DFT results

Q: What does r2SCAN give for Ti4GaSiC2 in P-6m2?
A: The V/N is 13.2 Å³ per atom.

Task: estimate the PBEsol result for FePdS₂ in No. 187 ([0001] axis strained uniaxially by -1%).
Answer: density of states within about 0.2 eV of the Fermi energy 0.854 states/eV per atom, mean magnitude of the group velocity on the Fermi surface 2.451 10⁵ m/s, electron spin polarization in an energy window around E_F -24.71 %, largest on-site spin moment 0.889 Bohr magnetons, orbital contribution to the magnetic moment of the most magnetic element 0.051 Bohr magnetons and energy difference ΔE with respect to the unstrained lattice 1.404 meV atom⁻¹

Q: What does r2SCAN give for Ga2SiO5 in Pnma?
A: The unit cell dimension a is 7.885 Å, the b-axis lattice constant is 5.943 Å, the c is 7.717 Å, the mass per unit volume is 4.547 g/cm3, the mean nearest-neighbor separation is 1.707 Å and the d_min(Si–first shell) is 1.583 Å.

Q: What does MACE-MPA-0 (machine-learned potential) give for Ni₈Al₂P in No. 71 ([100] axis strained uniaxially by -1.2%)?
A: The energy difference ΔE with respect to the unstrained lattice is 1.296 meV atom⁻¹ and the stress along the uniaxial loading direction (positive for tension) is -2.972 GPa.

Q: What does LDA give for HfSnPtSe6 in R3?
A: The hole eff. mass (directional harmonic avg.) is 0.446 m_0.

Task: estimate the HISS+SOC result for Cu6Ga in R-3m.
Answer: calculated energy gap 0.00 eV

Q: What does GW (G0W0 from PBEsol) give for C₅₁H₃₃Cl₃O₄S₄ in No. 1 (under 2 GPa pressure)?
A: The calculated energy gap is 4.31 eV.

Task: estimate the r2SCAN result for CsIrF6 in R-3m (-0.75% uniaxial strain along [0001]) (remark: doubtful).
Answer: energy difference ΔE with respect to the unstrained lattice 0.317 meV atom⁻¹

Task: estimate the LAK result for Ca2BiSbO6 in C2/m.
Answer: formation energy from the elements -2.31 eV atom⁻¹

Task: estimate the HSE06 result for MnFeCo3PtNi2 in P2/m.
Answer: density of states within about 0.2 eV of the Fermi energy 0.324 states/eV per atom, electron spin polarization in an energy window around E_F -26.89 % and largest on-site spin moment 3.854 Bohr magnetons

Task: estimate the r2SCAN result for Hg₂Tl₄SeTe in No. 10.
Answer: isotropic shear modulus μ (Hill approximation) 7.56 GPa, VRH Young's modulus 19.93 GPa, Poisson's ratio from the Hill-averaged bulk and shear moduli 0.318, longitudinal sound velocity v_l (polycrystalline) 1.776 km/s and transverse wave speed c_T in a polycrystalline solid 0.918 km/s

Task: estimate the evGW0@r²SCAN result for NaCaLaBr₆ in No. 143 (using the NaSrLaBr₆ cell parameters).
Answer: calculated energy gap 6.64 eV

Task: estimate the HSE06+D3 result for AgNCO in No. 11 (under 3 GPa pressure).
Answer: CBM effective mass 1.66 m_0

Q: What does r2SCAN give for BaFeSbO₆ in No. 149 (non-spin-polarized)?
A: The unit cell dimension a is 5.128 Å, the c is 5.755 Å, the mass per unit volume is 5.207 g/cm3 and the mean nearest-neighbor separation is 1.964 Å.

Task: estimate the HSE06 result for Pr₂Hf₂O₅S₂ in No. 139.
Answer: total magnetic moment per atom 0.36 μ_B/atom

Q: What does HSE06 give for AuPd₂CuSn₂ in No. 156 ([11̄00] axis strained uniaxially by +0.5%)?
A: The density of states within about 0.2 eV of the Fermi energy is 0.256 states/eV per atom, the energy difference ΔE with respect to the unstrained lattice is 0.001 meV atom⁻¹ and the stress along the uniaxial loading direction (positive for tension) is -0.097 GPa.

Task: estimate the SCAN result for Sr₂MoAgO₆ in No. 12 (remark: doubtful: it includes the strain energy of another functional's geometry).
Answer: formation energy from the elements -2.29 eV atom⁻¹

Q: What does HSE06 give for BaHfSe₃ in No. 38?
A: The formation energy from the elements is -1.79 eV atom⁻¹.

Q: What does PET-OMat-S (machine-learned potential) give for ScPt2Ni in I4/mmm?
A: The isotropic shear modulus μ (Hill approximation) is 67.63 GPa, the VRH Young's modulus is 179.2 GPa, the elastic stiffness coefficient c11 is 226.4 GPa, the elastic stiffness coefficient c12 is 138.6 GPa, the elastic stiffness coefficient c13 is 143.0 GPa and the elastic stiffness coefficient c33 is 236.2 GPa.

Q: What does PBEsol give for Mg₂PbSnSe₄ in No. 25?
A: The K_0 is 58 GPa.

Task: estimate the r2SCAN result for BeHg₄Se₅ in No. 82 ((100) plane strained biaxially by +0.8%).
Answer: V/N 26.7 Å³ per atom

Task: estimate the PET-OMAD-S (machine-learned potential) result for Al₅Sn₃ in No. 123.
Answer: formation energy from the elements 0.13 eV atom⁻¹

Task: estimate the HSE06 result for MgSb₂O₆ (magnesium antimonate) in No. 162.
Answer: V/N 11.7 Å³ per atom
In experiments on MgSb2O6 (P42/mnm), the volume is 10.97 Å³/atom (diffraction).

Task: estimate the HSE03 result for CuCo₅ in No. 65 ((100) plane strained biaxially by +1.5%) (remark: doubtful: the cells may be in different spin or electronic states, so their differences needn't come from the stated change).
Answer: density of states within about 0.2 eV of the Fermi energy 0.417 states/eV per atom, electron spin polarization in an energy window around E_F -51.44 % and largest on-site spin moment 2.094 Bohr magnetons

Q: What does SOGGA11 give for Mn₅ZnGa₄ in No. 123?
A: The total magnetic moment per atom is 1.17 μ_B/atom.

Task: estimate the PBEsol+SOC result for Ba2PrRuO6 in P4/mmm (+4.5% uniaxial strain along [100]) (remark: doubtful: the run may have ended in a false, metastable or unconverged electronic or spin state).
Answer: density of states within about 0.2 eV of the Fermi energy 0.872 states/eV per atom, largest on-site spin moment 0.966 Bohr magnetons and maximum absolute site-resolved orbital moment m_orb 0.021 Bohr magnetons
As measured, unstrained Ba2PrRuO6 (P21/c) has an ordered moment of 2.2 μB (powder, for Pr, 7 K, neutron diffraction).

Q: What does HSE06 give for Cs2CuF4 in I4/mmm?
A: The total magnetic moment per atom is 0.14 μ_B/atom.

Q: What does PBEsol give for Ba2CrNbO6 in Fm-3m (-0.8% uniaxial strain along [111]) (remark: not the ground state)?
A: The V/N is 12.7 Å³ per atom.

Task: estimate the r2SCAN result for hexagonal Mg₂Ni in No. 180 (under +1.5% shear between [112̄0] and [11̄00]).
Answer: density of states within about 0.4 eV of the Fermi energy 0.475 states/eV per atom, energy difference ΔE with respect to the unstrained lattice 0.468 meV atom⁻¹ and σ_shear 0.612 GPa

Q: What does PBEsol give for Na2TeO4 in I4/mmm?
A: The hole eff. mass (directional harmonic avg.) is 1.817 m_0, the isotropic shear modulus μ (Hill approximation) is 47.26 GPa, the VRH Young's modulus is 121.0 GPa, the elastic stiffness coefficient c11 is 249.2 GPa and the elastic stiffness coefficient c12 is 15.60 GPa.

Q: What does EAM (force field) give for CoCu₈ in No. 139?
A: The V/N is 11.8 Å³ per atom.

Task: estimate the PBEsol result for LaCo₂B₂ in No. 139.
Answer: density of states within about 0.2 eV of the Fermi energy 0.439 states/eV per atom